First-principles data

At the r2SCAN level, Ta7Ir6 in R-3m shows a density of states within about 0.4 eV of the Fermi level of 0.779 states/eV per atom.
At the r2SCAN level, the (101) surface of Hf4ZrFe5 in P4/mmm (9.1 Å film) shows a density of states within about 0.2 eV of the Fermi level of 0.518 states/eV per atom.
At the r²SCAN+rVV10 level, Au_Ni in orthorhombic La4Pt3Ni in Pmm2, No. 25 (1 out of 4) shows a substitution energy of -1.26 eV.
According to r2SCAN, neutral Ni_i in tetragonal K3NiO2 in P4_12_12, No. 92 (24-atom host supercell, chemical potentials taken from the elemental phases) has a formation energy of 1.77 eV.
At the HSE06+D3(BJ) level, orthorhombic Ti2Cl3I3 in Amm2, No. 38 (remark: doubtful: the cell's symmetry or starting geometry may have kept it from a lower structure) shows a calculated widest gap near the Fermi level of 1.435 eV, a calculated gap between filled and empty levels of 1.435 eV and a largest spin moment on one atom of 0.000 μB.
According to HSE06, the cubic CaYAgAl(110) surface in F-43m, No. 216 (thickness t = 7.7 Å) has a work function of 3.48 eV.
According to BEEF-vdW, neutral C_i in tetragonal CaTaGe in P4/nmm, No. 129 (24-atom host supercell) has a density of states within about 0.4 eV of the Fermi level of 0.296 states/eV per atom.
According to r2SCAN, neutral Rh_i in tetragonal Ca2RhPd3Ge4 in P-4m2, No. 115 (40-atom host supercell) has a density of states within about 0.4 eV of the Fermi level of 0.429 states/eV per atom.
According to r2SCAN, tetragonal YTi2Ru3 in P4/mmm, No. 123 has a formation energy of -0.63 eV per atom.
According to r²SCAN+rVV10, a two-dimensional crystal of monoclinic Ge4SSe3 in P2_1/m, No. 11 (2 layers thick) has a hole mass (harmonic mean over directions) of 1.755 m_e.
At the PBEsol level, the cubic MgIrCoAl(110) surface in F-43m, No. 216 (thickness t = 8.4 Å) shows a surface energy of 2.09 J/m².
According to r2SCAN, Al_Sn (site 1 of 4) in rhombohedral SnGe in R3m, No. 160 (1 out of 16) has a substitution energy of 0.05 eV.
According to r²SCAN+D3(BJ), the monoclinic ZrNbO4(001) surface in C2/m, No. 12 (thickness t = 19.2 Å) (remark: doubtful: a missing or small moment may come from starting with too little spin, or none) has a work function of 2.41 eV.
At the r2SCAN level, hexagonal TiCuGa in P-62m, No. 189 shows a formation energy of -0.32 eV per atom.
At the HSEsol level, niggliite (PtSn) shows a density of states within about 0.4 eV of the Fermi level of 0.297 states/eV per atom.
According to PBEsol, In_Co in monoclinic La2CoPtO6 in P2_1/c, No. 14 (1 out of 4) has a calculated gap between filled and empty levels of 0.000 eV.
At the PBEsol level, monoclinic Cu2SeS in P2_1, No. 4 shows a volume of 17.4 Å³ per atom.
At the r2SCAN level, cubic RhCo2 in Fd-3m, No. 227 shows a density of states within about 0.4 eV of the Fermi level of 0.774 states/eV per atom, a spin polarisation near the Fermi level of -69.75 % and a largest spin moment on one atom of 2.081 μB.
At the r²SCAN+D3(BJ) level, InAlTe3 in Cmc21 shows a volume of 32.4 Å³ per atom.
At the PBEsol level, As_Ge in tetragonal GaGe2Bi in I-42d, No. 122 (1 out of 16) shows a substitution energy of 0.00 eV.
According to PBEsol, Al_Cd (site 6 of 7) in trigonal MgCd7SSe7 in P3m1, No. 156 (1 out of 21) (remark: doubtful) has a calculated widest gap near the Fermi level of 0.460 eV.
According to PBEsol, hexagonal U3Pd2PtIn3 in P-6, No. 174 has a density of states within about 0.4 eV of the Fermi level of 2.166 states/eV per atom, a spin polarisation near the Fermi level of 72.65 %, a largest spin moment on one atom of 1.984 μB and an energy of mixing from UPdIn and UPtIn in the P-62m structure of -15.11 meV/atom.
According to HSE06, monoclinic RbAuSeS2 in C2/c, No. 15 has a volume of 31.8 Å³ per atom.
According to optPBE-vdW, the (001) surface of Ag2In in Pnma (13.2 Å film) has a density of states within about 0.2 eV of the Fermi level of 0.378 states/eV per atom.
According to HSE06, Zr substituting for Ti (next to 2 Ge, 2 Mo, 3 Si and 4 Ti) in Ti5Mo5Ge3Si3 in Cm (1 in 10) has a substitution energy of 0.12 eV.
At the GAM level, neutral V_Si (site 3 of 3) in orthorhombic ScNiSi3 in Cmmm, No. 65 (50-atom host supercell, chemical potentials taken from the elemental phases) (remark: doubtful: it includes the strain energy of another functional's geometry) shows a formation energy of 2.32 eV.
According to GAM, neutral V_Ta in tetragonal Ta2WCo9 in P4/mmm, No. 123 (48-atom host supercell, chemical potentials taken from the elemental phases) (remark: doubtful: it includes the strain energy of another functional's geometry) has a formation energy of 2.47 eV.
According to r2SCAN, a film with its surfaces parallel to the (110) planes of CaZnIn4 (slab thickness of about 13 Å, indexed in the ordered cell, Ca atoms nearest the surface replaced with Mg) has a work function of 4.04 eV.
According to r2SCAN, tetragonal Sc2Ag2Cr3WO16 in P-4m2, No. 115 has a hole mass (harmonic mean over directions) of 2.278 m_e and an energy of mixing from ScAgCr2O8 and ScAgW2O8 in the I-4m2 structure of -19.03 meV/atom.
According to r²SCAN+rVV10, Pb_Si (site 2 of 4) in triclinic RuSi4P4 in P1, No. 1 (1 out of 16) has a calculated widest gap near the Fermi level of 1.572 eV and a calculated gap between filled and empty levels of 1.572 eV. As measured, undoped RuSi4P4 (P1) has a band gap of 1.9 eV (powder, diffuse reflectance).
At the BEEF-vdW level, neutral V_Rh in tetragonal RhNi in I4_1/amd, No. 141 (supercell of 36 atoms, under rhodium-rich conditions) (remark: doubtful: it includes the strain energy of another functional's geometry) shows a formation energy of 1.38 eV.
At the PBEsol level, Pt substituting for In in In2S3 in R-3c (1 in 12) shows a substitution energy of 1.32 eV.